## samarium aluminate (space group Pnma)
DFT-PBEsol results
ΔE(f → empty bands) in the Hubbard-I limit: 7.6 eV

## CaGeN (space group P4/nmm)
DFT-r2SCAN results
remark: without scattering by electrons; metallic, and in good metals electrons carry most of the heat; the lattice part leaves out scattering by electrons, so may be too high
electronic contribution to the thermal conductivity at 300 K (Wiedemann–Franz law): 34.00 W/(m·K)
r2SCAN-BTE κl ∥ a at 300 K: 5.97 W/(m·K)
lattice contribution to the thermal conductivity along b at 300 K (Boltzmann transport, r2SCAN meta-GGA): 5.97 W/(m·K)
phonon thermal conductivity along the c axis at 300 K from r2SCAN Boltzmann transport calculations: 6.73 W/(m·K)
Tr(κL)/3 of the isotopically pure material at 300 K (BTE, r2SCAN functional): 6.49 W/(m·K)
max. principal κL (300 K, BTE, r2SCAN): 6.73 W/(m·K)

## SbTe (space group P-3m1)
optB86b-vdW results
enthalpy of formation: -0.10 eV per atom

## Cr₅Sr₅O₁₄ (space group Cm)
r2SCAN+U results
G: 69 GPa
elastic modulus: 174 GPa

## aluminum vanadate (space group P3₁21), temperature: 300
DFT-r2SCAN results
phonon thermal conductivity along the c axis at 300 K from r2SCAN Boltzmann transport calculations: 2.65 W/(m·K)

## ordered Cd₀.₂Zn₀.₈Te₀.₈S₀.₂ (space group I-4)
r2SCAN+rVV10 results
calculated energy band gap: 1.69 eV

## Mn₂PrGe₂ (space group I4/mmm)
DFT-r2SCAN results
remark: 4f moments left out
magnetic moment: 0.00 μB/atom
lab value: saturation moment per atom = 0.78 μB (ThCr2Si2 type, powder, 4.2 K, at 20 kOe, Faraday method)

## CoFe₄Si (space group P4/mmm)
r2SCAN+DMFT at 600 K with a fixed double counting, paramagnetic, with an assumed rate for phonons results
electrical resistivity at 600 K from dynamical mean-field theory: 139 μΩ·cm
DMFT thermopower in the paramagnetic state at 600 K: 7 uV/K

## chalcopyrite magnesium germanium arsenide
DFT-r2SCAN results
average sound velocity vm: 2.93 km s⁻¹
maximum speed of sound in any direction: 5.20 km s⁻¹
lowest elastic wave velocity along any direction: 2.03 km s⁻¹
polycrystalline acoustic impedance: 20.3 MRayl
Cahill minimum thermal conductivity κ_min at 300 K: 0.62 W/(m·K)

## Pd₃Mo(001) (space group Pmmn)
DFT-r2SCAN results
γ_surf: 1.82 J m-2

## V₂TiO₆ (space group Cm)
Boltzmann equation in r2SCAN+U results
proportion of κ_lat due to intermode phonon tunnelling at 300 K (Boltzmann transport, r²SCAN+U): 5.00 %
mode-averaged phonon linewidth normalized by frequency at 300 K in r2SCAN with a Hubbard U correction: 2.4 %

## Zr2SnGe3 (space group Pmma)
DFT-r2SCAN results
enthalpy of formation: -0.56 eV per atom

## cadmium cyanamide (space group R-3m)
DFT-HSE06 results
κ_lat (a axis, 300 K, HSE06 BTE): 3.91 W/(m·K)
b-axis lattice thermal conductivity at 300 K (HSE06, phonon BTE): 3.91 W/(m·K)
BTE-predicted c-direction phonon thermal conductivity κph at 300 K in HSE06: 6.31 W/(m·K)
phonon mean free path at which the normalized cumulative κL reaches 0.5 (BTE with HSE06, T = 300 K): 24.7 nm
average lattice thermal conductivity without isotope scattering at 300 K from the Boltzmann transport equation using HSE06: 4.73 W/(m·K)
relative weight of the four-phonon channel in the scattering of phonons that carry heat, from HSE06-based Boltzmann transport at 300 K: 21.1 %

## Y12Ni6In (space group Im-3), (100) surface
DFT-r2SCAN results
γ_surf: 1.22 J m-2

## CuMgInTe3 (space group C2221)
Meep, on r2SCAN+rVV10 with the gap of HSE06 results
wire-grid polarisation extinction ratio for 365 nm light: 10.1 dB
WGP transmittance at 365 nm: 79 %

## anti-Th3P4-type La₄Sb₃
the bands' velocities (r2SCAN, with PBEsol's spin-orbit correction) results
plasma energy ħω_p calculated with r2SCAN, including any SOC shift: 2.02 eV

## ScLaNaSbO₆ (space group Pc)
DFT-HSE06 results
calculated Eg^dir: 5.72 eV

## Nb₅Te₄(110) (space group I4/m)
DFT-r2SCAN results
γ_surf: 0.30 J m-2

## Zr₃Ca₅F₂₂ (space group P2₁2₁2)
DFT-r2SCAN results
atomic volume: 12.2 Å³/atom
lab value: volume = 12.21 Å³/atom (296 K, diffraction)

## Ba5SrO6 (space group C2/m)
DFT-r2SCAN results
r2SCAN electron-phonon coupling constant λ at a doping of 0.1 electrons per atom: 0.32
α²F-weighted log-average phonon energy from r2SCAN with 0.1 excess electrons per atom: 19.7 meV
r2SCAN-based critical temperature for superconductivity in anisotropic theory under n-type doping of 0.1 electrons per atom: 0.2 K
SC transition temperature (r2SCAN, electron-doped, 0.1 e⁻/atom): 0.2 K

## MoTm₂O₆ (space group C2/c)
DFT-HSE06 results
κ_lat (a axis, 300 K, HSE06 BTE): 2.33 W/(m·K)
b-axis lattice thermal conductivity at 300 K (HSE06, phonon BTE): 2.08 W/(m·K)
BTE-predicted c-direction phonon thermal conductivity κph at 300 K in HSE06: 2.90 W/(m·K)
phonon mean free path at which the normalized cumulative κL reaches 0.5 (BTE with HSE06, T = 300 K): 22.1 nm
average lattice thermal conductivity without isotope scattering at 300 K from the Boltzmann transport equation using HSE06: 2.48 W/(m·K)
relative weight of the four-phonon channel in the scattering of phonons that carry heat, from HSE06-based Boltzmann transport at 300 K: 5.8 %

## Al₂BeSiN₄ (space group I-42m)
DFT-r2SCAN results
enthalpy of formation: -1.47 eV per atom

## InAlSb2 (space group P-4m2)
derived from AMSET without the carriers' screening of phonons (r2SCAN's bands fitted to HSE06's, with spin-orbit coupling), and from the phonons' Boltzmann equation (r2SCAN+rVV10) results
peak p-type ZT at 600 K with the lattice thermal conductivity scaled from 300 K: 0.225

## Sr₃CoC₃N₃ (space group P6₃/m)
AMSET without the carriers' screening of phonons (r2SCAN's bands fitted to HSE06's, with spin-orbit coupling) results
ratio of POP to total scattering rate for holes in the pristine crystal at T = 600 K: 88 %
ratio of the maximum p-type power factor along the best axis to the worst-axis power factor at the same carrier concentration (AMSET, 600 K): 1.2
AMSET best-axis power factor S²σ at optimal hole doping at 600 K: 2.7 μW/(cm K²)
electrical conductivity σ computed with AMSET for 10¹⁹ cm⁻³ hole doping at 600 K: 1 S/cm
hole mobility at p = 10¹⁹ cm⁻³ and 600 K (AMSET): 0.0 cm²/(V s)

## SnZnCu₂Te₂Se₂ (space group P1)
DFT-r2SCAN results
calculated density: 5.84 g/cm³
signed distance to the hull of all other phases (positive above): 31 meV/atom
cohesive energy Ec: 3.12 eV per atom

## ordered In₀.₇₅Ga₀.₂₅Sb (space group P-43m)
r2SCAN+rVV10 results
r2SCAN-BTE κl ∥ a at 300 K: 11.78 W/(m·K)
lattice contribution to the thermal conductivity along b at 300 K (Boltzmann transport, r2SCAN meta-GGA): 11.78 W/(m·K)
phonon thermal conductivity along the c axis at 300 K from r2SCAN Boltzmann transport calculations: 11.78 W/(m·K)
Λ50 at 300 K (phonon BTE, r2SCAN): 192.2 nm
Tr(κL)/3 of the isotopically pure material at 300 K (BTE, r2SCAN functional): 11.84 W/(m·K)
Γ_4ph/Γ_total of heat-carrying phonons at 300 K (r2SCAN, BTE): 19.9 %

## PdTmP(210) (space group Pnma)
r2SCAN+rVV10 results
remark: 4f levels left out
ionisation energy: 3.79 eV

## ZrTe4 (space group P4/mcc)
Boltzmann equation in r2SCAN+rVV10 results
wave-like tunneling fraction of the lattice thermal conductivity at 300 K from the Boltzmann transport equation with r2SCAN: 1.67 %
mean ratio of phonon line width to phonon frequency at 300 K (DFT-BTE, r2SCAN): 1.31 %

## Fe₂CeGeC (space group Cmcm)
DFT-r2SCAN results
atomic volume: 14.9 Å³/atom

## La2Sn2O7 (space group Fd-3m), (110) surface
DFT-r2SCAN results
γ_surf: 1.24 J m-2

## CdK₄As₂ (space group R-3m)
HSE06+D3 results
calculated Eg^dir: 1.48 eV
calculated Eg^SOC: 1.36 eV
calculated density: 2.76 g/cm³
signed distance to the hull of all other phases (positive above): 19 meV/atom

## ordered Mg₀.₈Cd₀.₂Se (space group P3m1)
a switching path (energies and Berry phases in r2SCAN) results
intrinsic ferroelectric switching field Esw: 23.4 MV/cm